DFT results

We ran PBEsol on SbTeSe [C2/m] and found that its average volume per atom is 31 Å³/atom.
When CrVB2 [Amm2] (m/n superlattice, m = 1, n = 1) is calculated with BEEF-vdW, the density of states within about 0.4 eV of the Fermi energy is 0.545 states/eV per atom.
When PbZrCaBaO6 [Cm] (m/n superlattice, m = 1, n = 1) is calculated with r2SCAN, the formation energy from the elements is -2.8 eV atom⁻¹.
We ran r2SCAN on ordered Zr0.5Ti0.5Ge2 [F222] (m/n superlattice, m = 1, n = 1) and found that its ρ is 6.978 g/cm³, its average nearest-neighbor distance is 2.684 angstrom, its cell parameter a is 5.168 angstrom, its cell parameter along the b axis is 8.826 angstrom, its c-axis length is 8.965 angstrom and its mean bond length at the Ti site for 10-fold coordination is 2.855 angstrom.
We ran PET-OMat-S (machine-learned potential) on ordered Ba0.75Sr0.25CaSi [Pm] and found that its θ_D^el is 250.6 K.
We ran LDA on Li2Se2AsPS2 [Pm] (m/n superlattice, m = 1, n = 1) and found that its Voigt–Reuss–Hill shear modulus is 26.13 GPa, its Young's modulus (Voigt–Reuss–Hill average) is 64.82 GPa, its Poisson's ratio ν_H in the Hill approximation is 0.241, its v_L (polycrystal) is 4.458 km s⁻¹, its polycrystalline transverse sound velocity is 2.606 km s⁻¹ and its θ_D^el is 325.6 K.
We ran PBEsol on TiCaSb2 [R-3m] and found that its average volume per atom is 25 Å³/atom.
When a 2D form of Po3Bi2 (two monolayers stacked with a 180° twist, polonium above deeper-lying polonium) is calculated with HSE06+D3, the conduction band minimum below the vacuum level is 4.4 eV.
When ordered CaPd2Sn0.5Ge0.5Si [P4mm] (m/n superlattice, m = 1, n = 1) is calculated with MACE-MPA-0 (machine-learned potential), the Voigt–Reuss–Hill shear modulus is 27.50 GPa, the Young's modulus (Voigt–Reuss–Hill average) is 74.32 GPa, the Poisson's ratio ν_H in the Hill approximation is 0.351, the v_L (polycrystal) is 4.298 km s⁻¹, the polycrystalline transverse sound velocity is 2.058 km s⁻¹ and the θ_D^el is 257.0 K.
We ran EAM (force field) on NiPtFe [P-6m2] and found that its stiffness matrix element C44 is 23.83 GPa, its maximum zone-centre vibrational frequency of the computational cell is 306.2 cm⁻¹, its Poisson's ratio ν_H in the Hill approximation is 0.382, its v_L (polycrystal) is 4.474 km s⁻¹, its polycrystalline transverse sound velocity is 1.952 km s⁻¹ and its θ_D^el is 288.9 K.
We ran r2SCAN on Cd2C3 [C2/m] and found that its optical absorption threshold at 10 per micron is 2.720 eV, its reflectance (589 nm) is 24.44 %, its refractive index at 589 nm is 2.941, its imaginary refractive index (589 nm) is 0.197, its refractive index at 193 nm is 1.728 and its imaginary refractive index (193 nm) is 1.173.
When PbThS3 [P21/m] is calculated with HSE06, the ρ is 6.948 g/cm³, the average nearest-neighbor distance is 2.806 angstrom, the cell parameter a is 8.115 angstrom, the cell parameter along the b axis is 4.006 angstrom, the c-axis length is 8.574 angstrom and the β (conventional cell) is 113.3 deg.
When Mo2TiTaNb3 [R-3m] (m/n superlattice, m = 2, n = 2) is calculated with HSE06, the density of states within about 0.4 eV of the Fermi energy is 0.792 states/eV per atom.
When Mn2CoAl [F-43m] is calculated with TASK, the net magnetic moment μ is 2.1 Bohr magnetons per atom. In the lab, Mn2CoAl (F-43m) shows a saturation moment per atom of 0.4825 μB (polycrystal, spontaneous magnetisation from isotherms at 2 K up to 10 T).
When Ni2CoFeZr2Hf2 [Amm2] (m/n superlattice, m = 1, n = 1) is calculated with r2SCAN, the ρ is 10.01 g/cm³, the average nearest-neighbor distance is 2.639 angstrom, the cell parameter a is 8.264 angstrom, the cell parameter along the b axis is 3.201 angstrom, the c-axis length is 9.675 angstrom and the mean bond length at the Co site for 9-fold coordination is 2.667 angstrom.
We ran r2SCAN on Ta2AsP [Imm2] (3 + 3 superlattice) and found that its ρ is 11.71 g/cm³, its average nearest-neighbor distance is 2.560 angstrom, its cell parameter a is 3.374 angstrom, its cell parameter along the b axis is 3.387 angstrom, its c-axis length is 34.81 angstrom and its mean bond length at the P site for 6-fold coordination is 2.551 angstrom.
When ordered Hf0.5Ti0.5Cl3 [P-31m] is calculated with r²SCAN+D3(BJ), the average volume per atom is 25 Å³/atom.
When ordered W0.5Mo0.5Rh [P4/mmm] is calculated with WC, the density of states within about 0.4 eV of the Fermi energy is 0.619 states/eV per atom.
We ran HSE06 on CaPtSi [P4/nmm] and found that its calculated E_g is 0.0 eV.
We ran PBEsol on CrB-type VB [Cmcm] and found that its formation energy from the elements is -0.9 eV atom⁻¹. Experiment gives it a formation enthalpy of -33.1 kcal/mol (298 K).
When Na2SrSeS [P3m1] (3 + 3 superlattice) is calculated with PBEsol, the m_h* (harmonic average over directions) is 0.746 m_e.
When ordered Ta3Al0.5Ga0.5 [Amm2] (m/n superlattice, m = 1, n = 1) is calculated with PET-OMAD-S (machine-learned potential), the Voigt–Reuss–Hill shear modulus is 70.55 GPa, the Young's modulus (Voigt–Reuss–Hill average) is 186.7 GPa, the maximum zone-centre vibrational frequency of the computational cell is 331.1 cm⁻¹, the Poisson's ratio ν_H in the Hill approximation is 0.323, the v_L (polycrystal) is 4.320 km s⁻¹ and the polycrystalline transverse sound velocity is 2.208 km s⁻¹.
When CrCoGe [P63/mmc] is calculated with PBEsol, the average volume per atom is 12 Å³/atom. When it is measured, the volume is 12.43 Å³/atom (300 K, diffraction).
We ran PBEsol on post-perovskite calcium stannate and found that its formation energy from the elements is -2.3 eV atom⁻¹.